YbPt (Pm-3m), +2.4% biaxial strain in the (111) plane by MGGAC -> density of states within about 0.2 eV of the Fermi level 0.298 states/eV per atom, mean Fermi velocity 3.716 10⁵ m/s
Heusler MnCo2Si by r2SCAN -> elastic Debye temperature 612.0 K [experiment: Debye temperature = 520 K (calorimetric, low-temperature specific heat)]
Zr2VN3 (zirconium vanadium nitride) (#71), +1% uniaxial strain parallel to [100] by PBEsol -> lattice constant a 3.159 Å, lattice constant b 4.460 Å, lattice constant c 9.296 Å, density 6.983 g/cm³, mean distance to the nearest neighbour 2.184 Å, shortest distance from Zr to its first shell of neighbours 2.199 Å
Sr-Ca-Pt-Pd compound SrCa3Pt2Pd (#166), 50% unlike-species pairs, R-3m ordering by PET-OMat-S (machine-learned potential) -> formation energy -0.75 eV/atom
Ca3Hf2S7 (calcium hafnium sulfide) (#139) by LAK -> electron effective mass 0.30 m_e
Zr-Pt-Ag compound ZrPt6Ag (#123), (001) biaxial strain, ε = +2.4% by SCAN -> density of states within about 0.2 eV of the Fermi level 0.875 states/eV per atom
Cu2TeSe6 (#162), constrained to the Pd2TeSe6 lattice by PBEsol (remark: doubtful) -> density of states within about 0.2 eV of the Fermi level 0.617 states/eV per atom
Nb-Cu compound NbCu2 (#191) by BLYP -> density of states within about 0.2 eV of the Fermi level 0.320 states/eV per atom, mean Fermi velocity 5.331 10⁵ m/s, shear modulus (Hill average) 71.25 GPa, Young's modulus (Hill average) 185.0 GPa, elastic constant C11 265.5 GPa, elastic constant C12 99.96 GPa
C12H16CdN2O8 (#12), under 6 GPa by rVV10 -> volume 8.0 Å³/atom [experiment: C12H16CdN2O8 (C2/m) at ambient pressure: volume = 9.86 Å³/atom (293 K, diffraction)]
VSSe (Cm) by HSE06+D3(BJ) -> largest spin moment on one atom 1.201 μB
KAuPSe3 (#12), +1.2% uniaxial strain parallel to [100] by HSE06 -> longest distance from Se to its first shell of neighbours 2.418 Å, mean transverse strain -0.213 %
AgAlGeSe4 (#82) by PET-OMAD-S (machine-learned potential) -> volume 24.3 Å³/atom
V-Al-Sn compound V6AlSn (#147) by PBEsol -> volume 14.1 Å³/atom
Cs2H2Te (#15), (010) biaxial strain, ε = +1% by r2SCAN+rVV10 (remark: doubtful) -> hole mass (harmonic mean over directions) 2.104 m_e
In-Zn-Bi compound InZnBi (#8) by HSE06 -> density of states within about 0.2 eV of the Fermi level 0.367 states/eV per atom
W3TaB4 (tungsten tantalum boride) (#38), (100) plane strained biaxially by +3%, remaining dimensions unchanged by BEEF-vdW -> density of states within about 0.2 eV of the Fermi level 0.357 states/eV per atom